DFT results

hexagonal Zn3SeTe2 [P63mc]; DFT-PBEsol; calculated band gap: 0.55 eV
cubic trivanadium silicide; PET-OMat-S (machine-learned potential) (remark: doubtful: the cell is unstable against strain in DFT); shear modulus (Hill average): 70.57 GPa; Young's modulus (Hill average): 186.4 GPa; elastic constant C11: 241.9 GPa; elastic constant C12: 139.1 GPa; elastic constant C44: 87.24 GPa; Poisson's ratio (Hill average): 0.321; vs measured: Young's modulus = 213 GPa (ultrasonic), C11 = 287.3 GPa (A15, single crystal, 298 K), C12 = 151 GPa (single crystal, 77 K, ultrasonic), C44 = 80.9 GPa (300 K), Poisson's ratio = 0.298
tetragonal Rh8Ni [I4/mmm], (110) surface plane, 11.3 Å thin film; MACE-MPA-0 (machine-learned potential); surface energy: 2.30 J/m²
monoclinic CsAlTe2 [C2/c]; DFT (r2SCAN); bulk modulus: 11 GPa
3C-silicon carbide [F-43m], substitutional vanadium on the silicon site, 12.5% V doping; PBEsol+DMFT; largest lasting moment of a d shell in the paramagnet: 0.921 μB; largest instantaneous moment of a d shell: 1.836 μB
tetragonal Fe2TlS2 [I4/mmm], neutral hydrogen interstitial, 25-atom supercell; BLYP; density of states within about 0.4 eV of the Fermi level: 0.558 states/eV per atom
ZnMoN2 [P63mc], (11-20) surface, 5.8 Å film; SG4 (remark: doubtful: it includes the strain energy of another functional's geometry); surface energy: 2.68 J/m²
cubic ordered TaW0.5Mo0.5 [F-43m]; MS1; density of states within about 0.4 eV of the Fermi level: 0.696 states/eV per atom
monoclinic HfVO4 [P2/c], neutral hafnium on the vanadium site, 24-atom supercell; DFT (r2SCAN); mean outward shift of the defect site's first shell of neighbours: 0.092 Å; largest shift of a host atom: 0.156 Å
monoclinic Ba4Mg4SiGe3 [Pm]; DFT-PBEsol; bulk modulus: 37 GPa
YSc2In2N5 [I4/mmm], (110) surface, 9.3 Å film; hybrid DFT (HSE06); calculated smallest direct gap: 1.238 eV
rhombohedral CaNi4O8 [R-3m], substitutional antimony on the nickel site (site 1 of 2), 25% Sb doping; DFT (LDA); density of states within about 0.4 eV of the Fermi level: 0.253 states/eV per atom; spin polarisation near the Fermi level: 37.47 %; net spin moment of the cell: 2.978 μB; largest spin moment on one atom: 0.680 μB